DFT results

Q: What does r2SCAN+rVV10 give for Na₃ErI₆ in C2?
A: The bulk modulus B is 13 GPa.

Task: estimate the r2SCAN result for CeCo2Si2 in I4/mmm.
Answer: bulk modulus B 129 GPa

When Re2C (P63/mmc) is measured, the bulk modulus is 405 GPa (powder XRD under compression).
Q: What does r2SCAN give for Re₂C in P6₃/mmc?
A: The bulk modulus B is 425 GPa.

Task: estimate the r2SCAN result for Er2ZrNi2 in P-1.
Answer: bulk modulus B 82 GPa

Q: What does r2SCAN+rVV10 give for KW₄N₅ in P4/mmm?
A: The bulk modulus B is 147 GPa.

Task: estimate the r2SCAN result for TcSi₂₂O₄₄(PO₄) in C2.
Answer: bulk modulus B 40 GPa

Task: estimate the r2SCAN+rVV10 result for Ag12Cd6Sn4MoSiTe12Se12 in C2.
Answer: bulk modulus B 48 GPa

Task: estimate the r2SCAN result for Ca₁₈HfSn₁₁O₄₂ in P1.
Answer: bulk modulus B 147 GPa

Q: What does r2SCAN give for Co₄BeGeB₂ in I4/mcm?
A: The bulk modulus B is 206 GPa.

Q: What does r2SCAN give for Ru₈PdPt in R3m?
A: The bulk modulus B is 308 GPa.

Q: What does r2SCAN give for KGaAl₂Te₄ in C2/c?
A: The bulk modulus B is 17 GPa.

Task: estimate the r2SCAN+rVV10 result for Rb₁₅Ga(BF₄)Br₉Cl₆ in R3m.
Answer: bulk modulus B 16 GPa

Task: estimate the r2SCAN result for La₂Sc₂Sn₂O in I4/mmm.
Answer: bulk modulus B 75 GPa

Q: What does r2SCAN give for La2Hf3Te2 in I4/mmm?
A: The bulk modulus B is 73 GPa.

Q: What does r2SCAN+rVV10 give for CsTa₄Ni₂₀Cu₄Te₄ in P4/mmm?
A: The bulk modulus B is 64 GPa.

Task: estimate the r2SCAN+U result for V₄O₉ in C2/c.
Answer: bulk modulus B 42 GPa

Task: estimate the PBEsol result for CaMgCu₂Al₂ in Cmmm.
Answer: bulk modulus B 71 GPa

Q: What does r2SCAN+rVV10 give for RePt₂ in P3̄m1?
A: The bulk modulus B is 321 GPa.

Q: What does r2SCAN+U give for K2CuCrF6 in Fm-3m?
A: The bulk modulus B is 69 GPa.

Task: estimate the r2SCAN result for Ir₂Zn₂B in Immm.
Answer: bulk modulus B 191 GPa

Q: What does r2SCAN give for Li₃BiZn₂O₆ in C2/m?
A: The bulk modulus B is 109 GPa.

Q: What does r2SCAN+rVV10 give for NiMnFeNbO₆ in R3?
A: The bulk modulus B is 179 GPa.

Q: What does r2SCAN give for La₂(CN₂)₃ in R3̄c?
A: The bulk modulus B is 68 GPa.

Q: What does r2SCAN give for Cr₉S₁₄ in P6/m?
A: The bulk modulus B is 33 GPa.

Q: What does r2SCAN give for PdSiTe₂ in I4̄2d?
A: The bulk modulus B is 61 GPa.

Q: What does r2SCAN give for MnCoNiGe in P4₂/mmc?
A: The bulk modulus B is 182 GPa.

Task: estimate the r2SCAN+rVV10 result for CsThCuPo₃ in Cmcm.
Answer: bulk modulus B 23 GPa

Task: estimate the r2SCAN result for Pt2Zn in Pnma.
Answer: bulk modulus B 218 GPa

Q: What does r2SCAN give for Ag₃SO₄ in Fm3̄m?
A: The bulk modulus B is 75 GPa.

Task: estimate the r2SCAN result for CuAl₃O₆ in R3̄.
Answer: bulk modulus B 240 GPa

Task: estimate the r2SCAN+rVV10 result for RhBi₄ in Fddd.
Answer: bulk modulus B 29 GPa

Q: What does PBEsol give for Sc17Zr18Re in C2?
A: The bulk modulus B is 80 GPa.